r2SCAN predicts that cubic TaLaBa2O6 in Fm-3m has a V/N of 16.4 Å3/atom. r2SCAN+D4 gives orthorhombic TaI4Br in Pmmn a ρ_calc of 4.62 g/cm³ and an E_hull (compound itself excluded from the hull) of 57 meV atom⁻¹. r2SCAN gives monoclinic Zn3Cs2N2S in C2 a ρ_calc of 4.64 g/cm³, an E_hull (compound itself excluded from the hull) of 112 meV atom⁻¹ and a cohesive energy of 2.66 eV atom⁻¹. DD-r2SCANH with spin-orbit coupling predicts that Ba3SiO5 in I4/mcm has a theoretical VBM–CBM gap of 6.24 eV. HSE06 gives tetragonal CuLaOSe in P4/nmm a theoretical smallest direct gap of 2.68 eV. Experiment gives CuLaOSe (P4/nmm) a band gap of 2.82 eV (tetragonal, direct). r2SCAN gives rhombohedral EuBaO2 in R-3m (remark: the magnetic order is undecided) a net magnetic moment μ of 1.72 μB/atom. r2SCAN predicts that tetragonal Mn2TeO6 in P4_2/mnm has a ρ_calc of 5.69 g/cm³ and a cohesive energy of 4.52 eV atom⁻¹. In experiments on it, the density is 5.69 g/cm³ (trirutile, powder, 293 K, pycnometry). HSE06 gives BaSO4 in P21/c a V/N of 15.4 Å3/atom. Experiment gives BaSO4 (Pnma) a volume of 14.46 Å³/atom (diffraction). HSE06 predicts that trigonal TiCl2 in P-3m1 has a V/N of 26.5 Å3/atom. r2SCAN gives orthorhombic V4C2N in Pnma a ρ_calc of 5.85 g/cm³, an E_hull (compound itself excluded from the hull) of 100 meV atom⁻¹, a cohesive energy of 6.28 eV atom⁻¹ and a DOS at EF of 0.47 per eV per atom. r2SCAN+U predicts that orthorhombic GaFe3O6 in Pna2_1 has a V/N of 10.6 Å3/atom. r2SCAN+rVV10 gives orthorhombic VI2 in Pbcn a largest local moment of 2.66 Bohr magnetons, a saturation magnetization of 0.38 T and an energy by which FM order is favored over the best competing order of 6.1 meV per magnetic atom.